DFT results

According to GGA-PBEsol, BaSr2Ca3 (space group P4/mmm, no. 123) (-1% (100) biaxial strain) has a cell volume per atom of 46.9 Å^3/atom. At the HSE level, Li4SnS4 (space group I-42m) shows a cell volume per atom of 21.8 Å^3/atom. According to MACE-MPA-0 (machine-learned potential), Ni2Te3 (space group R-3, no. 148) has a lowest zone-center optical phonon frequency (negative if imaginary) of 73.21 1/cm. At the GGA-PBEsol level, Ca2CdO3 (space group P-3m1, no. 164) shows an arithmetic mean of the Voigt and Reuss shear moduli of 63.03 GPa, a Young's modulus (Voigt–Reuss–Hill average) of 161.8 GPa, a C11 of 217.8 GPa, a C12 of 82.09 GPa and a C13 of 79.36 GPa. At the LDA level, cubic Ti3Sb (remark: doubtful: it includes the strain energy of another functional's geometry) shows an E_form of -0.42 eV per atom. At the BEEF-vdW level, Sr2OPo (space group P4/nmm) shows a cell volume per atom of 29.5 Å^3/atom. At the GGA-PBEsol level, MgBe4SSe4 (space group R3m, no. 160) (+3% (10-10) biaxial strain) shows an electron effective mass m* of 0.39 mₑ. At the HSE level, Pt3CuAl4 (space group Pmmm, no. 47) shows a calculated VBM–CBM gap of 0.00 eV. At the r²SCAN level, IrPtNi2Al4 (space group I4mm) (+3% uniaxial strain along [110], other dimensions held) shows an avg. NN distance rNN of 2.556 Å, a shortest bond length from Ir to its first coordination sphere of 2.554 Å and a distance from Ir to its farthest first-shell neighbor of 3.166 Å. According to HSEsol, RhNiP (space group P4/nmm, no. 129) has a calculated VBM–CBM gap of 0.00 eV. According to HSE, Cd2Al2SiGeO8F2 (space group C2, no. 5) has a density ρ of 5.157 g/cc, an avg. NN distance rNN of 1.806 Å, a length of lattice vector a of 6.428 Å, a cell length b of 8.599 Å, a lattice parameter c of 7.043 Å and an angle β between the conventional lattice vectors a and c of 115.5 degrees. At the GGA-PBEsol level, LaSbS (space group P4/nmm) shows a cell volume per atom of 25.5 Å^3/atom. At the PET-OMat-S (machine-learned potential) level, MoIr3Si5 (space group P3m1, no. 156) shows an E_form of -0.43 eV per atom. At the HSE level, In2Al2B3N7 (space group Imm2, no. 44) shows a calculated VBM–CBM gap of 2.86 eV. According to MACE-MPA-0 (machine-learned potential), CsAuHgTe2 (space group Cmme, no. 67) has a lowest zone-center optical phonon frequency (negative if imaginary) of 10.85 1/cm. According to GGA-PBEsol, CrMnCu6 (space group P4/mmm) (remark: not the ground state) has a density ρ of 8.341 g/cc, an avg. NN distance rNN of 2.571 Å, a length of lattice vector a of 3.651 Å, a lattice parameter c of 7.294 Å and a Cu-site bond length averaged over the 12 nearest neighbours of 2.580 Å. At the GGA-PBEsol level, BaNiO3 (space group P6_3mc, no. 186) (+2% (10-10) biaxial strain, out-of-plane dimension fixed) (remark: doubtful) shows an electron effective mass m* of 1.62 mₑ. According to PET-OMat-S (machine-learned potential), MnFe2PtPd2 (space group C2/m, no. 12) has an arithmetic mean of the Voigt and Reuss shear moduli of 67.39 GPa, a Young's modulus (Voigt–Reuss–Hill average) of 177.4 GPa, a Poisson's ratio from the Hill-averaged bulk and shear moduli of 0.316, a longitudinal sound speed in the polycrystalline material of 4.741 km s⁻¹, a shear sound speed (polycrystalline) of 2.458 km s⁻¹ and a θD^el of 337.8 K. According to r²SCAN, Rb2Sn2AsBi (space group P3m1) (remark: doubtful: the gap is so narrow that the bands may be inverted) has an electron effective mass m* of 0.26 mₑ. According to LDA, perovskite KTaO3 (+1% (110) biaxial strain) has an electron effective mass m* of 0.38 mₑ. In the lab, unstrained KTaO3 (perovskite, Pm-3m) shows an electron mass of 0.8 m_e (density-of-states, Seebeck coefficient). At the GGA-PBEsol level, PbZrO3 (space group R-3, no. 148) (ε_[0001] = +1%, uniaxial) (remark: doubtful: it relaxed to a cell whose proportions differ from the given one's by over 8%) shows a calculated direct band gap of 3.296 eV. At the r²SCAN level, MgSiO3 post-perovskite (space group Cmcm) shows an E_form of -2.87 eV per atom. In the lab, MgSiO3 (enstatite, Pbca) shows a formation enthalpy of -1550 kJ/mol (298 K). According to r²SCAN, rhombohedral Bi (space group R-3m, no. 166) (ε_[11-20] = +1.5%, uniaxial) has a cell volume per atom of 36.8 Å^3/atom. As measured, unstrained Bi (R-3m) has a volume of 35.38 Å³/atom (diffraction). At the GGA-PBEsol level, InMnGaBr6 (space group P312, no. 149) shows a hole effective mass mh* harmonically averaged over directions of 0.591 mₑ, a largest local magnetic moment (spin contribution) of 4.341 μB, an E_MCA (positive: easy axis, negative: easy plane) of 0.015 meV/atom, a Ku of 0.079 MJ/m³ and a μ_orb of the most magnetic element of 0.015 μB.